DFT results

## ordered Mg0.25Zn0.75S (P-4m2)
GW (G0W0@r²SCAN) results
calculated smallest direct gap: 3.933 eV
experiment: Mg0.25Zn0.75S (alloy, P63mc): band gap 3.95 eV (film, 300 K, optical transmission)